Simulation summary

Task: estimate the HSE06 result for Ti2WV3C6 (P-3m1).
Answer: average volume per atom 9.3 Å³/atom

Q: What does HSE06+D3 give for C6H4BrPO2 (P1) (at 2 GPa)?
A: The average volume per atom is 12.0 Å³/atom.

Task: estimate the r2SCAN result for InAlPSb (P-4m2).
Answer: average volume per atom 27.3 Å³/atom

Task: estimate the PBEsol result for MgAlInHfO6 (R3).
Answer: average volume per atom 11.0 Å³/atom

Q: What does PBEsol give for GaCo3Hf2 (R-3m)?
A: The average volume per atom is 13.8 Å³/atom.

Task: estimate the HSE06+D3 result for ordered SiS1.5Se0.5 (P-1) (P-1 order with 50% unlike pairs).
Answer: average volume per atom 27.2 Å³/atom

Q: What does r2SCAN give for In2GaP2As (I4mm)?
A: The average volume per atom is 20.3 Å³/atom.

Task: estimate the PBEsol result for AlInHg2Cl4 (Cm).
Answer: average volume per atom 30.0 Å³/atom

Q: What does rVV10 give for C6H6In2F2O4 (P-1)?
A: The average volume per atom is 10.9 Å³/atom.

Q: What does SevenNet-0 (machine-learned potential) give for AlNb3N2 (P6_3/mmc) (-1% biaxial strain in the (0001) plane)?
A: The average volume per atom is 13.2 Å³/atom.

Q: What does SG4 give for Ti2PbGeO6 (Fm-3m) (at 8 GPa)?
A: The average volume per atom is 11.2 Å³/atom.

Q: What does PET-MAD-S 1.6 (machine-learned potential) give for AlAgPtRh (F-43m) (at 10 GPa)?
A: The average volume per atom is 14.4 Å³/atom.

Q: What does SevenNet-l3i5 (machine-learned potential) give for CuCd6 (R-3)?
A: The average volume per atom is 20.7 Å³/atom.

Q: What does HSE06+D3(BJ) give for C16H6S6 (C2/c) (at 1 GPa)?
A: The average volume per atom is 11.8 Å³/atom.
Experimentally, C16H6S6 (C2/c) at ambient pressure has a volume of 12.73 Å³/atom (160 K, diffraction).

Q: What does r2SCAN give for PtSi4 (Ccce)?
A: The average volume per atom is 15.3 Å³/atom.

Q: What does PET-MAD-S 1.6 (machine-learned potential) give for Al2Mo3C (P4_132) (-1.5% biaxial strain in the (110) plane)?
A: The average volume per atom is 13.1 Å³/atom.

Task: estimate the r2SCAN result for Mn2Co4AlGe (R-3m).
Answer: average volume per atom 11.4 Å³/atom

Task: estimate the r2SCAN+D3(BJ) result for LiYBr4 (P2/m) (+1% uniaxial strain along [010]).
Answer: average volume per atom 29.2 Å³/atom

Task: estimate the PET-OMAD-S+D3(BJ) (machine-learned potential) result for rhombohedral S (at 1 GPa).
Answer: average volume per atom 19.1 Å³/atom
When S (R-3) at ambient pressure is measured, the volume is 24.10 Å³/atom (diffraction).

Task: estimate the r2SCAN+rVV10 result for Ta2Co2GeSi (Pmc21).
Answer: average volume per atom 13.3 Å³/atom

Q: What does r2SCAN+D3(BJ) give for C5H5ClISb (P21/m)?
A: The average volume per atom is 17.3 Å³/atom.

Task: estimate the LDA result for CdMg2ZnS4 (P3m1).
Answer: average volume per atom 21.5 Å³/atom

Task: estimate the WC result for moissanite-6H (SiC) (started as P63mc).
Answer: average volume per atom 10.5 Å³/atom
When SiC (P63mc) is measured, the volume is 10.36 Å³/atom (6-layer polytype, diffraction).

Q: What does PBEsol give for hcp Ru (P6_3/mmc)?
A: The average volume per atom is 13.3 Å³/atom.
Measurements on it find a volume of 13.55 Å³/atom (diffraction).